TaWMo$_2$S$_8$ (P-6m2)
functional: GFN1-xTB (tight binding)
average volume per atom: 17.3 Å³/atom

cubic CsO$_4$Cl, +0.8% biaxial strain parallel to (001)
functional: PW91
average volume per atom: 21.1 Å³/atom
experiment: unstrained CsO4Cl (F-43m): volume 21.01 Å³/atom (diffraction)

ordered Ba$_{0.5}$Sr$_{0.5}$TiO$_3$ (Fm-3m), +1.2% biaxial strain parallel to (001)
functional: PBEsol
average volume per atom: 12.4 Å³/atom

Ag (Im-3m)
functional: GFN1-xTB (tight binding)
average volume per atom: 19.0 Å³/atom
experiment: Ag (Fm-3m): volume 17.06 Å³/atom (diffraction)

ScGaZnO$_4$ (R3m)
functional: PET-MAD-S 1.6 (machine-learned potential)
average volume per atom: 11.3 Å³/atom

ZrCoH$_3$ (Cmcm), ferromagnetic configuration
functional: r2SCAN
remark: doubtful
average volume per atom: 8.0 Å³/atom

ordered Sn$_{0.5}$Ge$_{0.5}$Se (R-3m)
functional: PBEsol
average volume per atom: 23.7 Å³/atom

Ti2S3O (Amm2), +0.8% uniaxial strain along [010]
functional: LDA
average volume per atom: 15.8 Å³/atom

La$_2$PbS$_4$ (I-42d), -2.4% biaxial strain parallel to (110)
functional: PET-OMAD-S (machine-learned potential)
average volume per atom: 23.1 Å³/atom

hexagonal close-packed Ni, ferromagnetic (11-20) planes stacked antiferromagnetically
functional: PBE
average volume per atom: 10.9 Å³/atom
experiment: Ni (Fm-3m): volume 10.94 Å³/atom (293 K, diffraction)

rock-salt AgCl, +0.75% axial strain in the [110] direction
functional: PBEsol+D3
average volume per atom: 19.6 Å³/atom
experiment: unstrained AgCl (Fm-3m): volume 21.33 Å³/atom (diffraction)

Sr2ZnMoO6 (Fm-3m), +0.75% biaxial strain in the (110) plane
functional: MACE-MPA-0 (machine-learned potential)
average volume per atom: 13.1 Å³/atom
experiment: unstrained Sr2ZnMoO6 (I4/m): volume 12.46 Å³/atom (diffraction)

ordered TiGe$_{0.5}$Si$_{1.5}$ (Aem2)
functional: PBE
average volume per atom: 15.0 Å³/atom

Cu$_2$PF (R-3m)
functional: PBEsol
average volume per atom: 12.2 Å³/atom

Ti4Hf4CN7 (Amm2), at 10 GPa
functional: PET-MAD-S 1.6 (machine-learned potential)
average volume per atom: 10.4 Å³/atom

LiLaRu2O6 (P4/mmm)
functional: PBEsol
average volume per atom: 11.7 Å³/atom

2H-GaAs
functional: PW91
average volume per atom: 23.7 Å³/atom
experiment: GaAs (F-43m): volume 22.59 Å³/atom (diffraction)

NbNO (I4$_1$md), under an applied pressure of 16 GPa
functional: PBE
average volume per atom: 12.3 Å³/atom
experiment: NbNO (P21/c) at ambient pressure: volume 10.65 Å³/atom (diffraction)

BiRuTi$_2$O$_6$ (R3)
functional: PBE
average volume per atom: 11.8 Å³/atom

ordered Cd$_{0.5}$Zn$_{0.5}$Se (P-4m2)
functional: Stillinger-Weber (force field)
average volume per atom: 25.1 Å³/atom

La7Co3 (P63mc)
functional: r2SCAN
average volume per atom: 27.2 Å³/atom

NaLi3H8N4 (C2), at 4.5 GPa
functional: r2SCAN
average volume per atom: 7.6 Å³/atom

wurtzite CdTe
functional: PBE
average volume per atom: 36.5 Å³/atom
experiment: CdTe (F-43m): volume 34.01 Å³/atom (diffraction)

rhombohedral CsGeCl$_3$ (R3m), +1.5% axial strain in the [1-100] direction
functional: SevenNet-l3i5 (machine-learned potential)
average volume per atom: 35.0 Å³/atom

HfSnS$_4$ (P-3m1), -1.2% biaxial strain parallel to (0001)
functional: LDA
average volume per atom: 20.8 Å³/atom

ordered Cd$_{0.5}$Zn$_{0.5}$O (P3m1), +1.5% biaxial strain parallel to (0001)
functional: revPBE
average volume per atom: 15.2 Å³/atom

ordered Rb$_{0.5}$Li$_{0.5}$BaCl$_3$ (P4/mmm), under an applied pressure of 3 GPa
functional: PET-MAD-S 1.6 (machine-learned potential)
average volume per atom: 37.5 Å³/atom

ordered CdS$_{0.5}$Se$_{0.5}$ (P3m1), +1.5% axial strain in the [11-20] direction
functional: PET-MAD-S 1.6 (machine-learned potential)
average volume per atom: 27.1 Å³/atom

TaMoN$_2$ (P-6)
functional: PBE
average volume per atom: 11.2 Å³/atom

rock-salt YSb (Fm-3m)
functional: PBE
average volume per atom: 29.7 Å³/atom
experiment: volume 29.28 Å³/atom (diffraction)

ordered InTe$_{0.25}$Se$_{0.25}$S$_{0.5}$ (P3m1)
functional: PBE+D3(BJ)
average volume per atom: 29.2 Å³/atom

SnGeO4 (Cmmm)
functional: LDA
average volume per atom: 10.5 Å³/atom